Calculated properties

compound; space group; case; method; remark; workfunction [eV]; experiment
fcc Fe; -; (001) surface plane, film thickness 7.0 Å; PBEsol; not the ground state; 4.52; Fe (γ, Fm-3m): work function 4.31 eV (thermionic)
eta2-AlCu; -; (100) surface plane, film thickness 11.0 Å; PBE; -; 4.09; -
ZrTaSnSe6; -; ultrathin sheet; PBE; -; 5.36; -
FeB-type TiSi; Pnma, no. 62; (001) surface plane, film thickness 10.0 Å; WC; -; 4.11; -
WMoSi4; -; (010) film, about 8 Å thick ({001} on the underlying tetragonal axes), with Ge for the outermost Si; RPBE; -; 4.30; -
NiFe; C2; (100) surface, 6.0 Å film; PBEsol; -; 5.05; -
ordered Hf0.5Ti0.5S2; Cmmm, no. 65; (010) surface plane, film thickness 4.2 Å; PBEsol; -; 5.92; -
ZrSiS; P4/nmm, no. 129; (100) surface plane, film thickness 3.5 Å; PBEsol; -; 4.69; -
Co2ZrSi2; I4/mmm, no. 139; (100) surface plane, film thickness 9.3 Å; r2SCAN; -; 4.54; -
PbSnSe2; R-3m, no. 166; (11-20) surface plane, film thickness 6.5 Å; optB88-vdW; -; 4.45; -
PdSn4; Ccce, no. 68; (001) surface plane, film thickness 12.8 Å; PBEsol; -; 4.30; -
RuGe; Pm-3m, no. 221; (110) surface plane, film thickness 17.0 Å; r2SCAN; -; 4.83; -
Na3Sn; I4/mmm, no. 139; (100) surface plane, film thickness 9.6 Å; PBEsol; -; 2.96; -
Au3Ag2; -; film with its surfaces parallel to the (001) planes, parent-cubic {110} orientation, thickness of about 7 Å, with replacement of the outermost silver by zinc; PBEsol; -; 4.11; -
theta-TaN; P-6m2; (11-20) surface, 8.9 Å film; PBE; -; 4.45; TaN (phase not stated): work function 4.3 eV (film, approximate, gate metal)
WC-type NbN; P-6m2, no. 187; (11-20) surface plane, film thickness 7.3 Å; PBEsol; -; 4.14; NbN (phase not stated): work function 3.92 eV
C2Si; P3m1; (11-20) surface, 7.4 Å film; HSE03; -; 4.85; -
Sb2SeTe2; -; phosphorus-for-selenium substitution in a sheet, with 25% phosphorus; HSE06; doubtful; 5.18; -
TaSi2; I4/mmm; (001) surface, 12.2 Å film; revPBE; -; 4.23; TaSi2 (P6222): work function 4.71 eV (298 K)
TiGe2; Immm; (010) surface, 3.5 Å film; r2SCAN; -; 4.83; -
rock salt CdSe; -; (001) surface plane, film thickness 17.0 Å; AM05; -; 4.91; -
orthorhombic NiGe; Pnma; (010) surface, 7.0 Å film; PBE; -; 4.54; -
Mn2Sb; P4/nmm, no. 129; (100) surface plane, film thickness 9.7 Å; PBEsol; not the ground state; 4.27; -
Heusler LiAg2Sn; -; (110) surface plane, film thickness 4.6 Å; PBE; -; 3.86; -
C; R-3m, no. 166; ultrathin sheet, 4L; optB86b-vdW; doubtful; 4.43; C (graphene, P63/mmc): work function 4.6 eV (monolayer)
B2 NiAl; -; (110) surface plane, film thickness 8.2 Å; PBE; -; 4.77; work function 4.81 eV (CsCl structure (B2), (110) face, photoemission low-energy cutoff)
LaIrNiAs2; P4/nmm; (100) surface, 6.5 Å film; PBE; -; 3.94; -
ordered Mg0.25Cd0.25Zn0.5O; Amm2, no. 38; (010) surface plane, film thickness 8.0 Å; revPBE; -; 4.82; -
ordered Ta0.25Nb0.75Ru; -; film with its surfaces parallel to the (010) planes, ~12 Å thick, indexed on the ordered crystal's axes, outermost Nb replaced by W; rev-vdW-DF2; -; 5.02; -
Ir3Rh; I4/mmm; (100) surface, 3.8 Å film; PBE; -; 5.54; -
NiCuAl3; P3m1, no. 156; (11-20) surface plane, film thickness 8.1 Å; LDA; -; 4.85; -
Fe2GaN; P21, no. 4; (100) surface plane, film thickness 12.2 Å; PBEsol; -; 4.37; -